Calculated properties

InGa3Sb4 (space group P-4m2, no. 115) by HSE => calculated smallest direct gap 0.479 eV [experimental value: Ga0.75In0.25Sb (alloy, F-43m): band gap 0.5 eV (polycrystal, 300 K, electrical and optical)]
InAl2SbAs2 (space group I-4m2, no. 119) by HSE => calculated smallest direct gap 1.455 eV
Ba2ZnWO6 (space group Fm-3m), at 4 GPa by GGA-PBEsol => calculated smallest direct gap 3.158 eV
cubic BAs (space group F-43m) by LDA => calculated smallest direct gap 3.292 eV [experimental value: smallest direct gap 4.12 eV (298 K, ellipsometry)]
zinc-blende BP (space group F-43m), -4.5% biaxial strain in the (111) plane by PBE0 => calculated smallest direct gap 4.197 eV [experimental value: BP (F-43m): smallest direct gap 4.25 eV (film, photo- and electroreflectance)]
CaC2-type barium peroxide, shear strain of +1.5% between the [110] and [001] directions by LDA => calculated smallest direct gap 2.054 eV
Ca2PI (space group R-3m) by LDA => calculated smallest direct gap 1.627 eV
ScInN2 (space group R3m, no. 160), +1.6% equibiaxial strain in (0001) by r²SCAN => calculated smallest direct gap 1.688 eV
rhombohedral aluminum carbide (space group R-3m, no. 166), +2.4% strain along [0001], no Poisson relaxation by r²SCAN => calculated smallest direct gap 2.392 eV
cubic gallium antimonide by PBE0 => calculated smallest direct gap 1.552 eV [experimental value: band gap 0.7 eV (zincblende, 300 K)]
defect chalcopyrite cadmium gallium selenide, constrained to the CdAl2Se4 lattice by PBE0@PBE => calculated smallest direct gap 2.973 eV [experimental value: unstrained CdGa2Se4 (I-4): smallest direct gap 2.5 eV (direct, photoconductivity)]
AlBNAs (space group R3m), at 2 GPa by HSE => calculated smallest direct gap 1.521 eV
LiBaF3 (space group Pm-3m), at 8 GPa by GW (G₀W₀@PBE) => calculated smallest direct gap 9.963 eV [experimental value: LiBaF3 (Pm-3m) at ambient pressure: band gap 9.8 eV]
cubic BaF2 (space group Fm-3m) by GW (G₀W₀@PBE) => calculated smallest direct gap 9.767 eV [experimental value: smallest direct gap 11.0 eV (fluorite, single crystal, Γ15-Γ1 interband transition, above exciton peak, reflection spectra)]
3C-silicon carbide (space group F-43m, no. 216) by HSE => calculated smallest direct gap 5.756 eV [experimental value: smallest direct gap 6.0 eV (cubic, 300 K)]
SrMg2Bi2 (space group P-3m1, no. 164) by GGA-PBEsol => calculated smallest direct gap 0.507 eV
NaNO2 (sodium nitrite) (space group Imm2, no. 44), +0.5% equibiaxial strain in (010) by HSE06@PBE => calculated smallest direct gap 4.539 eV [experimental value: unstrained NaNO2 (Imm2): optical gap 3.22 eV (77 K, optical absorption onset)]
NaZnAs (space group P4/nmm), on the lattice of NaFeAs by rSCAN => calculated smallest direct gap 1.389 eV
GaBPSb (space group P3m1), at 3 GPa by WC => calculated smallest direct gap 0.913 eV
sinoite (disilicon dinitride oxide) by AM05 => calculated smallest direct gap 5.300 eV
HfPdPb (space group F-43m), on the lattice of HfPdSn by GW (G₀W₀@PBE) => calculated smallest direct gap 1.492 eV
tetragonal germanium dioxide by PBE0 => calculated smallest direct gap 4.336 eV [experimental value: band gap 4.68 eV (rutile, 10 K, optical absorption)]
rock-salt strontium sulfide, under 4 GPa by HSE06@PBE => calculated smallest direct gap 3.834 eV [experimental value: SrS (NaCl type, Fm-3m) at ambient pressure: smallest direct gap 4.83 eV (single crystal, 2 K, direct gap at X point)]
Ga2Al2P3As (space group P3m1, no. 156) by HSE => calculated smallest direct gap 2.208 eV
antifluorite lithium selenide, [111] axis strained uniaxially by -1% by GW (G₀W₀@PBE) => calculated smallest direct gap 5.082 eV
TlYTe2 (space group R-3m, no. 166), constrained to the TlSbTe2 lattice by PBE0 => calculated smallest direct gap 2.114 eV
zinc-blende gallium phosphide (space group F-43m, no. 216), under 1 GPa by MS2 => calculated smallest direct gap 2.358 eV [experimental value: GaP (zincblende, F-43m) at ambient pressure: smallest direct gap 2.78 eV (300 K)]
CaCd2P2 (space group P-3m1) by HSE => calculated smallest direct gap 1.759 eV [experimental value: band gap 1.58 eV (powder, photoluminescence)]
NaMgAs (space group P4/nmm, no. 129), +2% biaxial strain parallel to (001), zero out-of-plane strain by HSE06@PBE => calculated smallest direct gap 1.599 eV
HfO2 (hafnium oxide) (space group P3221, no. 154) by r2SCANh => calculated smallest direct gap 5.862 eV [experimental value: HfO2 (phase not stated): smallest direct gap 5.9 eV]
antifluorite rubidium sulfide (space group Fm-3m, no. 225) by GW (G₀W₀@PBE) => calculated smallest direct gap 4.025 eV
Sc2InN3 (space group P-3m1, no. 164) by HSE => calculated smallest direct gap 3.366 eV